First-principles data

crystal & symmetry & system & theory & remark & result & expt. \\
\hline
ordered Al$_{0.25}$Ga$_{0.75}$P & #156 & +5.4% shear strain between [0001] and [1-100] & GGA-PBEsol & - & calculated band gap 1.15 eV & - \\
RbCuSeTe$_{2}$ & #15 & - & HSE06 & - & calculated band gap 0.00 eV & - \\
MoZn$_{5}$ & #65 & - & GGA-PBEsol & - & elastic Debye temperature 386.5 K & - \\
InGa$_{5}$As$_{6}$ & #146 & - & r²SCAN & - & hole mass (harmonic mean over directions) 0.120 m_e & - \\
ordered TiGe$_{0.5}$Si$_{1.5}$ & #25 & - & GGA-PBEsol & - & volume 14.3 Å³ per atom & - \\
LiFeHf$_{2}$O$_{6}$ & #146 & - & MACE-MPA-0 (machine-learned potential) & without LO-TO splitting & highest zone-center phonon frequency 663 cm⁻¹ & - \\
W$_{2}$Ru$_{5}$Al & #38 & - & GGA-PBEsol & - & resistivity at 300 K 46.2 μΩ cm & - \\
Li2HgGeS2Te2 & C2 & - & GGA-PBEsol & doubtful & lattice constant a 12.87 Å; mean distance from the Li site to its 4 nearest neighbours 2.557 Å & - \\
Ba$_{3}$Lu$_{4}$O$_{9}$ & #155 & +1% biaxial strain in the (0001) plane & HSE06 & - & calculated band gap 4.63 eV & unstrained Ba3Lu4O9 (R3): band gap = 5.64 eV (powder, diffuse reflectance) \\
Sn$_{3}$SSe$_{2}$Te$_{3}$ & #156 & - & rev-vdW-DF2 & - & lowest optical phonon at the zone centre (negative if imaginary) 13.86 cm⁻¹ & - \\
Y6Zn3AlGa2 & Immm & +1.2% uniaxial strain along [001] & HSE06 & - & calculated band gap 0.00 eV & - \\
TaAgInSn & #47 & - & r²SCAN & - & density of states within about 0.2 eV of the Fermi level 0.642 states/eV per atom; mean Fermi velocity 4.483 10⁵ m/s; Drude plasma energy (mean over directions) 5.505 eV; resistivity times mean free path, ρλ (mean over directions) 10.79 10⁻¹⁶ Ω m² & - \\
Ga$_{3}$PAs$_{2}$ & #119 & +2.4% biaxial strain in the (001) plane & r²SCAN & - & strain normal to the (001) plane -2.116 % & - \\
half-Heusler HfPdSn & - & at 0.5 GPa & BEEF-vdW & - & volume 21.6 Å³ per atom & HfPdSn (F-43m) at ambient pressure: volume = 20.83 Å³/atom (diffraction) \\
BeCuGaS$_{3}$ & #8 & - & mBEEF & - & volume 17.2 Å³ per atom & - \\
SrAgO2 & P4/mmm & - & r²SCAN & - & volume 14.9 Å³ per atom & - \\